First-principles data

Compound, Space group, Case, Functional, Remark, Result, experimental value
CaCdCu4, "F-43m, #216", -, WC, -, "near-Fermi-level density of states (DOS, window half-width ≈ 0.2 eV) 0.578 states/eV per atom", -
He, "Pm-3n, #223", -, r²SCAN+D3(BJ)-ATM+SOC, doubtful: the cell may not be fully relaxed, volume 37 Å3/atom, -
GaAl5SbAs5, P3m1, -, HSE06 hybrid DFT, -, volume 24 Å3/atom, -
LaZr3, "P-6m2, #187", -, r2SCAN meta-GGA, -, formation energy from the elements 0.1 eV per atom, -
Ca8AgPd3, "P422, #89", -, GGA-PBEsol, without LO-TO splitting, highest-frequency Γ mode without LO–TO splitting 210 cm^-1, -
Ag3AuSe2, "R-3c, #167", -, evGW@r²SCAN, -, calculated smallest valence-to-conduction band gap at the same k-point 1.258 eV, "Ag3AuSe2 (I4132): band gap = 0.9 eV (powder, diffuse reflectance)"
RbZnSb, "P63/mmc, #194", -, GGA-PBEsol, -, stiffness matrix element C13 7.70 GPa; stiffness matrix element C33 34.10 GPa; stiffness matrix element C44 11.89 GPa; isotropic Poisson ratio (VRH) 0.221; longitudinal wave velocity of the polycrystalline aggregate 3.382 km s⁻¹; polycrystalline transverse sound velocity 2.025 km s⁻¹, -
ordered Al0.5In0.5Zr2C, "P-6m2, #187", -, GGA-PBEsol, -, stiffness matrix element C33 235.3 GPa; stiffness matrix element C44 86.07 GPa; isotropic Poisson ratio (VRH) 0.210; longitudinal wave velocity of the polycrystalline aggregate 6.361 km s⁻¹; polycrystalline transverse sound velocity 3.854 km s⁻¹; θD from the mean sound velocity 488.7 K, -
MgLu2SiO6, R-3, -, r2SCAN meta-GGA, -, D_calc 8.209 g/cm³; mean NN distance 1.889 Å; lattice parameter a 5.282 Å; cell length c 12.52 Å; Lu–neighbour distance averaged over the 12 closest atoms 2.628 Å, -
MgGeN2, R3m, -, DFT-LDA, -, calculated band-gap energy 0.3 eV, "MgGeN2 (Pna21): band gap = 4.28 eV (film, optical transmittance)"
CdIn2S4, "I-42m, #121", +3% shear strain between [001] and [100], PBE0+SOC, -, calculated smallest valence-to-conduction band gap at the same k-point 2.986 eV, "unstrained CdIn2S4 (Fd-3m): smallest direct gap = 2.5 eV (300 K, reflectivity)"
ordered Mg0.5Cd0.5O, "R3m, #160", -, GGA-PBEsol, doubtful, static k value 9, -
Sc3InS6, "R3, #146", -, r2SCAN meta-GGA, -, electron band mass 0.77 m_e, -
ordered Cd0.2Zn0.8S0.4Te0.6, "R3m, #160", -0.8% biaxial strain in the (10-10) plane, HSE06 hybrid DFT, -, calculated smallest valence-to-conduction band gap at the same k-point 1.333 eV; strain energy per atom 1.024 meV/atom; direction-averaged in-plane stress σip (positive for tension) -0.779 GPa, -
CdBe4S2Se3, "Imm2, #44", "+3% uniaxial strain along [010], other dimensions held", r2SCAN meta-GGA, without LO-TO splitting, highest-frequency Γ mode without LO–TO splitting 580 cm^-1, -
ordered Ga0.625Al0.375Te0.125Se0.875, "P3m1, #156", -2.25% biaxial strain in the (0001) plane, HSE06+D3(BJ), -, calculated band-gap energy 0.6 eV, -
H4SnNI3, "R3, #146", -, GAM, -, min. optical phonon freq. at Γ (imag. as negative) 31.65 cm^-1, -
Sr2PtCo3, R-3m, -, MACE-MPA-0 (machine-learned potential), -, volume 18 Å3/atom, -
ordered MoS0.5Te1.5, "P-3m1, #164", -2% biaxial strain in the (0001) plane, BEEF-vdW, -, volume 24 Å3/atom, -
Fe8Al, "I4/mmm, #139", -, GGA-PBEsol, -, bulk modulus B 211 GPa, -
VNb5N3, "Cm, #8", -, r²SCAN+SOC, -, volume 13 Å3/atom, -
Sc2InY3N6, "P-3m1, #164", -, GAM, -, volume 14 Å3/atom, -
CoSnCl5F, "P1, #1", -, HSEsol, -, volume 21 Å3/atom, -
TiMnRhPb, "F-43m, #216", -, DFT-LDA, -, min. optical phonon freq. at Γ (imag. as negative) 182.8 cm^-1, -
Li2PbSnS2Se2, "C2, #5", -, TPSS, -, electron band mass 0.45 m_e, -
Sc2HfInC, P4/mmm, +1.5% uniaxial strain along [110], vdW-DF-cx, -, "near-Fermi-level density of states (DOS, window half-width ≈ 0.2 eV) 0.411 states/eV per atom; strain energy per atom 2.606 meV/atom; longitudinal stress in uniaxial tension (+) or compression (−) 3.006 GPa", -
Be2STe, I-42d, +1.2% biaxial strain in the (001) plane, PET-OMat-S (machine-learned potential), -, strain energy per atom 1.940 meV/atom; direction-averaged in-plane stress σip (positive for tension) 1.413 GPa, -
Rb2AcYTe3S, Pm, -, r2SCAN meta-GGA, -, static k value 13, -
Cs3RbBr4, Cmmm, -, MS1, -, formation energy from the elements -2.0 eV per atom, -
ordered YNaSTe0.5Se0.5, "Amm2, #38", -, r²SCAN-L, -, orientationally averaged effective hole mass (harmonic average) 0.411 m_e; mixing enthalpy with respect to Cmmm YNaSSe and Cmmm YNaSTe 2.838 meV/atom, -
NiPbO3, "R-3, #148", -, PBEsol+DMFT, -, max. long-lived d moment (PM state) 0.031 μ_B; highest instantaneous on-site magnetic moment of the d electrons 1.184 μ_B, -
ordered SnS0.25Te0.75, "C2/m, #12", -, PET-OMat-S (machine-learned potential), without LO-TO splitting, highest-frequency Γ mode without LO–TO splitting 144 cm^-1, -